Calculated properties

Q: What does PBEsol give for ordered Cd<sub>0.8</sub>Zn<sub>0.2</sub>Te (R3m)?
A: The average volume per atom is 33 A^3/atom.

Q: What does r2SCAN+SOC give for hafnium indium carbide MAX phase (P6<sub>3</sub>/mmc)?
A: The density of states N(E) averaged over approximately E<sub>F</sub> ± 0.2 eV is 0.236 states/eV per atom.

Q: What does PBEsol give for ordered W<sub>0.5</sub>Mo<sub>0.5</sub>Pt (Cmmm)?
A: The ν (Hill average) is 0.280, the longitudinal wave velocity of the polycrystalline aggregate is 5.346 km s⁻¹, the polycrystalline transverse sound velocity is 2.954 km s⁻¹ and the Debye temperature from elastic constants is 397.4 K.

Task: estimate the r2SCAN+SOC result for CaTlSbCl<sub>6</sub> (P312).
Answer: average volume per atom 33 A^3/atom

Task: estimate the HSEsol result for SrRhGeSi<sub>2</sub> (I4mm).
Answer: computed bandgap 0.0 eV

Q: What does PBEsol give for In4AlN2P3 (R3m)?
A: The average volume per atom is 20 A^3/atom.

Q: What does PBEsol give for AgZr<sub>6</sub>Sn (P-6m2) (remark: doubtful)?
A: The basal-plane ρ<sub>e</sub>-ph at 300 K is 134.5 μΩ-cm, the phonon resistivity ρ<sub>ph</sub> parallel to c at T = 300 K is 183.3 μΩ-cm, the electron-phonon interaction constant lambda is 0.787 and the mean free path l<sub>e</sub> of conduction electrons at 300 K is 1.454 nm.

Q: What does SevenNet-l3i5+D3(BJ) (machine-learned potential) give for Ca<sub>2</sub>HFCl<sub>2</sub> (P-4m2)?
A: The E<sub>form</sub> is -2.5 eV/atom.

Q: What does r2SCAN give for Cu<sub>2</sub>InSb<sub>2</sub> (P-3m1) (same cell size and shape as Zn<sub>2</sub>InSb<sub>2</sub>)?
A: The c-axis resistivity scaling figure of merit (ρ<sub>0λ</sub>) is 15.87 10⁻¹⁶ Ω m².

Q: What does LDA give for PbSiGe<sub>2</sub> (C2/m)?
A: The density of states N(E) averaged over approximately E<sub>F</sub> ± 0.2 eV is 0.087 states/eV per atom, the Voigt–Reuss–Hill shear modulus is 40.26 GPa, the Hill-averaged Young's modulus is 99.32 GPa, the ν (Hill average) is 0.233, the longitudinal wave velocity of the polycrystalline aggregate is 4.241 km s⁻¹ and the polycrystalline transverse sound velocity is 2.501 km s⁻¹.

Q: What does DD-r2SCANH give for tetragonal potassium niobate (-2% [001] uniaxial strain)?
A: The computed minimum direct energy gap is 4.307 eV.

Q: What does r2SCAN give for Hf6Mn3NiIr2 (Immm)?
A: The density of states N(E) averaged over approximately E<sub>F</sub> ± 0.4 eV is 0.382 states/eV per atom, the spin polarization near the Fermi level is 16.85 %, the highest Γ-point phonon frequency of the simulation cell is 229.9 cm⁻¹, the largest atomic spin magnetic moment is 0.797 Bohr magnetons and the enthalpy of mixing ΔH<sub>mix</sub> from the Fm-3m end members Hf<sub>2</sub>MnIr and Hf<sub>2</sub>MnNi is 1.166 meV per atom.

Task: estimate the PBEsol result for CsBeBr<sub>3</sub> (Cmc2<sub>1</sub>).
Answer: electron band mass 0.34 mₑ

Task: estimate the SCAN+rVV10 result for kesterite Li<sub>2</sub>CuPS<sub>4</sub>.
Answer: hole effective mass (harmonic mean over directions) 1.336 mₑ

Task: estimate the r2SCAN+rVV10 result for ordered GeS<sub>0.25</sub>Se<sub>0.25</sub>Te<sub>0.5</sub> (Pm).
Answer: computed minimum direct energy gap 0.987 eV

Q: What does PBEsol give for SiGe3O8 (P2/m)?
A: The E<sub>form</sub> is -2.0 eV/atom.

Task: estimate the r2SCAN+D3(BJ) result for SrTiV2O8 (P-3m1) (on the lattice of SrHfV2O8).
Answer: computed bandgap 2.6 eV

Task: estimate the vdW-DF3-opt2 result for Sc<sub>2</sub>GeTe (P6<sub>3</sub>/mmc).
Answer: density of states N(E) averaged over approximately E<sub>F</sub> ± 0.2 eV 0.214 states/eV per atom

Q: What does PBEsol give for 4H-zinc sulfide (P6<sub>3</sub>mc) (+2.4% [11-20] uniaxial strain)?
A: The strain energy E<sub>s</sub> is 3.154 meV per atom and the σ (uniaxial, tension positive) is 2.184 GPa.

Task: estimate the PET-OMat-S (machine-learned potential) result for Ag2YInI6 (R3).
Answer: average volume per atom 39 A^3/atom

As measured, unstrained NbSe2 (P63/mmc) has a = 3.446, c = 12.554 Å (powder X-ray diffraction). As measured, unstrained NbSe2 (hexagonal, P63/mmc) has a density of 6.3 g/cm³ (298 K).
Q: What does r2SCAN+D3(BJ) give for 2H-niobium diselenide (P6<sub>3</sub>/mmc) (biaxially strained by +1.5% in the (0001) plane)?
A: The lattice parameter along the a axis is 3.510 angstrom, the unit-cell parameter c is 12.81 angstrom, the crystal density is 6.094 g/cm3, the average nearest-neighbor distance is 2.610 angstrom, the shortest Se–X distance (X in the first shell) is 2.610 angstrom and the maximum distance from Se to its first-shell neighbors is 2.610 angstrom.

Task: estimate the PBEsol0 result for CsTl2I3 (P-3m1) (remark: without LO-TO splitting).
Answer: highest optical phonon frequency at Γ 83 cm⁻¹

Task: estimate the HSE06 result for Au<sub>2</sub>CrO<sub>2</sub> (P-3m1).
Answer: spin polarization near the Fermi level 76.48 % and largest atomic spin magnetic moment 2.582 Bohr magnetons

Task: estimate the HSE06+D3(BJ) result for CuSbS<sub>4</sub> (C2/c).
Answer: hole effective mass (harmonic mean over directions) 1.046 mₑ, Voigt–Reuss–Hill shear modulus 10.52 GPa, Hill-averaged Young's modulus 27.19 GPa, highest Γ-point phonon frequency of the simulation cell 439.2 cm⁻¹ and ν (Hill average) 0.293